Simulation summary

CaSmNiFeO6 [Pc] / r²SCAN+U / bulk modulus: 169 GPa
AlScMgO4 [R3m, #160] / r2SCAN / bulk modulus: 180 GPa [lab value: AlScMgO4 (rhombohedral YbFe2O4-type layered, R-3m): bulk modulus = 143 GPa (300 K, high-pressure synchrotron powder XRD)]
Zr16N15 [Im-3m, #229] / r2SCAN / bulk modulus: 251 GPa
Ta3O2 [P4/mmm, #123] / r2SCAN / bulk modulus: 236 GPa
Sc6O5 [C2/m] / r2SCAN / bulk modulus: 166 GPa
ScNiPt2 [P4/mmm] / r2SCAN / bulk modulus: 198 GPa
TaMnN [P4/nmm, #129] / r2SCAN / bulk modulus: 203 GPa
SrC2-II / r²SCAN+rVV10 / bulk modulus: 50 GPa
TlAcPo2 [R-3m, #166] / r²SCAN+rVV10 / bulk modulus: 30 GPa
In2Te3 [P6_1, #169] / r²SCAN+rVV10 / bulk modulus: 24 GPa
Zr2MgO2N2 [F-43m, #216] / r2SCAN / bulk modulus: 158 GPa
TmTe [P-6m2, #187] / r2SCAN / bulk modulus: 68 GPa [lab value: TmTe (Fm-3m): bulk modulus = 38 GPa (single crystal, 300 K, from (c11+2c12)/3)]
MnNaP [R-3m, #166] / r2SCAN / bulk modulus: 44 GPa
CoFeLaP2 [I-4m2, #119] / PBEsol / bulk modulus: 139 GPa
SiS2 [P4_2/nmc, #137] / r2SCAN / bulk modulus: 28 GPa
TiMnO3F [Cc, #9] / r²SCAN+U / bulk modulus: 181 GPa
Be12Nb [Cmcm, #63] / r2SCAN / bulk modulus: 138 GPa [lab value: Be12Nb (D2b, I4/mmm): bulk modulus = 177 GPa]
LaB3O6 [Pca2_1, #29], NM calculation / r2SCAN / bulk modulus: 158 GPa
Co6Mn4CrVB6 [Pmm2, #25] / r2SCAN / bulk modulus: 241 GPa
V10Ti3O16 [R-3m, #166] / r²SCAN+U / bulk modulus: 163 GPa
Ru2Co2MnB [P6_3/mmc, #194] / r2SCAN / bulk modulus: 221 GPa
Mn3W2Zr2 [P6/mmm, #191] / r2SCAN / bulk modulus: 143 GPa
AlMoB MAB phase / r2SCAN / bulk modulus: 225 GPa [lab value: bulk modulus = 232.9 GPa (layered orthorhombic AlMoB, ceramic, 300 K, resonant ultrasound spectroscopy)]
Al4Co5 [I4/mmm, #139] / r2SCAN / bulk modulus: 172 GPa